* Na5Ni3O8 (space group C2/m): r2SCAN mean atomic volume 9.9 Å^3/atom
* Y3Ni13B2 (space group P6/mmm): r2SCAN mean atomic volume 12.5 Å^3/atom
* BiIrOS2 (space group C2/m): r²SCAN+D4 mean atomic volume 16.7 Å^3/atom
* β-BaZr(PO4)2: r2SCAN mean atomic volume 15.1 Å^3/atom
* Rb3Co2O5 (space group Cm): r²SCAN+U mean atomic volume 22.2 Å^3/atom
* SrCuSi2O6 (space group P4/m): r2SCAN mean atomic volume 13.8 Å^3/atom
* Sr2V3O8(OH) (space group P2_1/m): r²SCAN+U mean atomic volume 12.6 Å^3/atom [measured: volume 12.64 Å³/atom (293 K, diffraction)]
* FeMoO(PO4) (space group P4_122): r²SCAN+U mean atomic volume 12.1 Å^3/atom
* Ag2VF6 (space group P-1): r²SCAN+U mean atomic volume 13.8 Å^3/atom
* NbVF6 (space group P1): r²SCAN+U mean atomic volume 14.5 Å^3/atom
* RbTaF6 (space group R-3m): r2SCAN mean atomic volume 16.8 Å^3/atom
* MnCr2O6 (space group P2_1): r²SCAN+U mean atomic volume 9.3 Å^3/atom
* NaBF4 (space group P2_1/m): r2SCAN mean atomic volume 11.5 Å^3/atom [measured: NaBF4 (Cmcm): volume 12.11 Å³/atom (diffraction)]
* LaBiSb4 (space group C2/m): r2SCAN mean atomic volume 32.2 Å^3/atom
* perovskite KVF3: r2SCAN mean atomic volume 14.1 Å^3/atom [measured: volume 14.10 Å³/atom (diffraction)]
* RbCON4H (space group P-1): r2SCAN mean atomic volume 14.0 Å^3/atom [measured: volume 14.21 Å³/atom (298 K, diffraction)]
* AgSbF9 (space group P1): r²SCAN+rVV10 mean atomic volume 13.3 Å^3/atom
* Sm2AgIn3 (space group P3m1): r2SCAN mean atomic volume 25.7 Å^3/atom
* RbKCa2P2 (space group P4/nmm): r²SCAN+rVV10 mean atomic volume 31.6 Å^3/atom
* YMnNi2Al2 (space group P6/mmm): PBE mean atomic volume 15.7 Å^3/atom
* vacancy-ordered double perovskite Cs2ZrCl6: PBE mean atomic volume 34.7 Å^3/atom [measured: volume 31.50 Å³/atom (diffraction)]
* CsAg3S2 (space group P6_3/mmc): HSEsol mean atomic volume 34.6 Å^3/atom [measured: CsAg3S2 (C2/m): volume 24.09 Å³/atom (diffraction)]
* Cs3Mg2Cl7 (space group I4/mmm): PBE mean atomic volume 30.3 Å^3/atom [measured: volume 27.95 Å³/atom (diffraction)]
* CsRbHgCl4 (space group Ama2): r2SCAN mean atomic volume 36.1 Å^3/atom
* AgMn2FeS4 (space group I-42m): r2SCAN mean atomic volume 21.0 Å^3/atom
* Y11Mg2Ni6 (space group Cm): r2SCAN mean atomic volume 24.1 Å^3/atom
* Al2Te3 (space group Cc): r²SCAN+rVV10 mean atomic volume 31.7 Å^3/atom
* Sr2ZnAs2 (space group Pmmn): PBE mean atomic volume 27.6 Å^3/atom
* MgNiFe4O8 (space group C2/m): r²SCAN+U mean atomic volume 10.5 Å^3/atom
* AgPtF6 (space group P-1): r2SCAN mean atomic volume 13.6 Å^3/atom
* Cs2PbLa2S5 (space group R3m): r²SCAN+rVV10 mean atomic volume 31.2 Å^3/atom
* NaAlGeSe4 (space group I-4): r²SCAN+rVV10 mean atomic volume 26.4 Å^3/atom